Computed values

aluminium arsenide (AlAs), -1.6% (110) biaxial strain / GLLB-SC / harmonic mean of the directional hole effective masses 0.291 m_0
CV2 (P-3m1, trigonal), +1.5% (0001) biaxial strain / DFT (PBEsol) / electronic density of states near the Fermi level (within about 0.2 eV) 0.582 states/eV per atom / mean Fermi velocity ⟨v_F⟩ 2.172 10⁵ m/s / strain energy per atom 8.084 meV atom⁻¹ / mean in-plane stress (negative in compression) 7.832 GPa
ScBP2 (P-3m1, trigonal), at 7.5 GPa / r2SCAN meta-GGA / unit-cell parameter a 3.232 Å / unit-cell parameter c 12.59 Å / density 3.434 g cm⁻³ / mean NN distance 2.210 Å / minimum distance from B to its nearest neighbors 1.957 Å / largest B–ligand distance in the first coordination shell 1.957 Å
B3 zinc monoxide / DFT (PBE) / atomic volume 12.3 Å3/atom; vs experimental value: ZnO (P63mc): volume 11.80 Å³/atom (diffraction)
B3 magnesium monoxide / rSCAN / atomic volume 11.9 Å3/atom; vs experimental value: MgO (Fm-3m): volume 9.35 Å³/atom (300 K, diffraction)
In2GaTe4 (P3m1, trigonal) / PBE+D3(BJ) / electronic density of states near the Fermi level (within about 0.2 eV) 0.470 states/eV per atom
InGaAlN3 (Imm2, orthorhombic) / DFT (PBE) / lowest zone-center optical phonon frequency (negative if imaginary) -123.0 cm^-1
TiAlN2 (P3m1, trigonal) / DFT (PBEsol) / net magnetic moment μ 0.04 μ_B/atom
β-trisilicon tetranitride / DFT (PBEsol) / unit-cell parameter a 7.627 Å / unit-cell parameter c 2.911 Å / density 3.177 g cm⁻³ / mean NN distance 1.737 Å; vs experimental value: a = 7.595, c = 2.902 Å (β, X-ray diffraction), density 3.194 g/cm³ (β, theoretical (X-ray) density)
Hg5S2Se2Te (R3m, rhombohedral) / Stillinger-Weber (force field) / arithmetic mean of the Voigt and Reuss shear moduli 18.19 GPa / Young's modulus (Voigt–Reuss–Hill average) 49.05 GPa / c11 76.85 GPa / c12 42.38 GPa / c13 39.93 GPa / c33 86.74 GPa
FeRhNi2 (F-43m, cubic) / DFT (PBEsol) / atomic volume 11.7 Å3/atom
KBaI3 (P4/mbm) / HSE06@PBE / calculated smallest direct gap 4.162 eV
Ga5InN6 (P3m1, trigonal), +0.5% (0001) biaxial strain / r2SCAN+rVV10 / harmonic mean of the directional hole effective masses 0.597 m_0 / strain energy per atom 0.737 meV atom⁻¹ / mean in-plane stress (negative in compression) 1.958 GPa
CdHfSi2O7 (C2, monoclinic) / DFT (PBEsol) / harmonic mean of the directional hole effective masses 2.101 m_0
InGaN2 (P3m1, trigonal), applied [0001]–[1-100] shear of +3.6% / r2SCAN meta-GGA / harmonic mean of the directional hole effective masses 0.239 m_0 / strain energy per atom 3.458 meV atom⁻¹ / shear stress component 2.258 GPa
LaLuSc2O6 (R3, rhombohedral) / DFT (PBEsol) / density 5.879 g cm⁻³ / mean NN distance 2.126 Å / unit-cell parameter a 5.737 Å / unit-cell parameter c 14.85 Å / average Lu-site bond length (6 nearest neighbors) 2.225 Å